Simulation summary

Task: estimate the PBEsol result for Nb$_2$FeB$_2$ in P4/mbm.
Answer: density of states within about 0.4 eV of the Fermi level 0.527 states/eV per atom, spin polarisation near the Fermi level 37.48 %, largest spin moment on one atom 1.611 μB and orbital moment of the most magnetic element 0.043 μB

Q: What does r²SCAN+rVV10 give for Sc$_6$MnAs$_2$(10$\bar{1}$0) in P$\bar{6}$2m (6.2 Å thick layer)?
A: The surface energy is 1.30 J/m2.

In experiments on undoped YAl3B4O12 (R32), the optical gap is 7.5 eV (ultraviolet transmission cutoff).
Q: What does PBEsol give for In substituting for Al in YAB (YAl3B4O12) in R32 (1 in 6) (remark: doubtful: the cell isn't fully relaxed)?
A: The calculated widest gap near the Fermi level is 5.154 eV and the calculated gap between filled and empty levels is 5.154 eV.

Task: estimate the r²SCAN-L result for CrFe$_2$Rh in I4/mmm (remark: doubtful).
Answer: density of states within about 0.2 eV of the Fermi level 0.977 states/eV per atom, mean Fermi velocity 3.106 10⁵ m/s, spin polarisation near the Fermi level -34.54 % and largest spin moment on one atom 2.471 μB

Task: estimate the PBEsol result for the (010) surface of LaCuO3 in Pbcm (6.3 Å film).
Answer: calculated smallest direct gap 0.887 eV

Task: estimate the BEEF-vdW result for Co$_2$Pt$_2$Ni$_3$(100) in C2/m (12.0 Å thick layer).
Answer: work function 4.86 eV

Q: What does EAM (force field) give for PtAg$_5$(110) in P4/mmm (6.0 Å thick layer)?
A: The surface energy is 1.13 J/m2.

Q: What does PBEsol give for CsFeGaF$_6$ in P312?
A: The net magnetic moment is 0.44 μB/atom.

Q: What does PBEsol give for TiAs2-type hafnium diantimonide(010) (18.7 Å thick layer)?
A: The density of states within about 0.2 eV of the Fermi level is 0.478 states/eV per atom.

Task: estimate the r²SCAN+D3(BJ) result for the (001) surface of ScMoO4F in C2/m (14.8 Å film).
Answer: electron affinity 5.08 eV

Q: What does PBEsol give for Pb on the Ge site in rhombohedral germanium telluride (1/27 substitution)?
A: The substitution energy is -0.28 eV.

Task: estimate the HSE06 result for Ti$_3$VC$_2$N$_2$ in C2/m.
Answer: calculated band gap 0.00 eV